cubic Laves phase ScCo2; LDA; mean atomic volume 12.3 A^3/atom [expt.: volume = 13.63 Å³/atom (diffraction)]
beta-Ti3Au in Pm-3n, No. 223; vdW-DF-cx; mean atomic volume 16.1 A^3/atom [expt.: volume = 16.54 Å³/atom (diffraction)]
Y2Mo4O15 in P21/c, No. 14; revPBE+D3 (remark: D3 may have made this false); mean atomic volume 15.9 A^3/atom [expt.: volume = 15.79 Å³/atom (293 K, diffraction)]
In2BP3O12 in P63/m, No. 176; B3LYP; mean atomic volume 13.1 A^3/atom [expt.: volume = 12.42 Å³/atom (293 K, diffraction)]
Li2O in Fm-3m; LAK; mean atomic volume 8.1 A^3/atom [expt.: volume = 8.22 Å³/atom (diffraction)]
EuAuSb in P63/mmc, No. 194; r2SCANh; mean atomic volume 27.2 A^3/atom [expt.: volume = 26.70 Å³/atom (diffraction)]
ZnCr2O4 in Fd-3m; r2SCAN; mean atomic volume 10.3 A^3/atom [expt.: volume = 10.32 Å³/atom (298 K, diffraction)]
LaFe4Sb12 in Im-3; r2SCAN+D3; mean atomic volume 22.2 A^3/atom
LiYbW2O8 in P2/c, No. 13; BLYP; mean atomic volume 12.9 A^3/atom [expt.: volume = 11.82 Å³/atom (diffraction)]
Sr4V2O4(Se2O5)(SeO3)4 in Fdd2; revPBE+D3; mean atomic volume 15.0 A^3/atom [expt.: volume = 14.90 Å³/atom (296 K, diffraction)]
HgCr2Se4 in Fd-3m, No. 227; vdW-DF3-opt2; mean atomic volume 22.5 A^3/atom
Cs2CuCl4 in Pnma; vdW-DF2; mean atomic volume 34.7 A^3/atom [expt.: volume = 32.88 Å³/atom (diffraction)]
RhSn2 in I4/mcm, No. 140; rVV10; mean atomic volume 20.9 A^3/atom [expt.: volume = 19.25 Å³/atom (diffraction)]
LiOH in P4/nmm, No. 129; PBE+D3; mean atomic volume 8.4 A^3/atom [expt.: volume = 9.08 Å³/atom (diffraction)]
L12 PdAu3 in Pm-3m, No. 221; PBE; mean atomic volume 17.2 A^3/atom
cubic spinel CdCr2O4; revTPSS; mean atomic volume 11.5 A^3/atom [expt.: volume = 11.34 Å³/atom (diffraction)]
Dy2S3 in Pnma; PBE; mean atomic volume 21.6 A^3/atom [expt.: volume = 21.40 Å³/atom (diffraction)]
half-Heusler LiCdP; vdW-DF3-opt2; mean atomic volume 18.7 A^3/atom
NiCO3 in R-3c, No. 167; r2SCANh; mean atomic volume 8.9 A^3/atom [expt.: volume = 9.05 Å³/atom (diffraction)]
half-Heusler TiPtSn in F-43m, No. 216; BLYP; mean atomic volume 21.1 A^3/atom [expt.: volume = 19.48 Å³/atom (diffraction)]
LuSi in Cmcm, No. 63; revPBE+D3; mean atomic volume 19.1 A^3/atom
C14 HfMn2; SCAN; mean atomic volume 15.2 A^3/atom [expt.: volume = 14.79 Å³/atom (diffraction)]
β-K3AlF6; MS2; mean atomic volume 15.2 A^3/atom
NaBaP3O9 in P212121, No. 19; HSE06; mean atomic volume 14.4 A^3/atom [expt.: volume = 14.02 Å³/atom (diffraction)]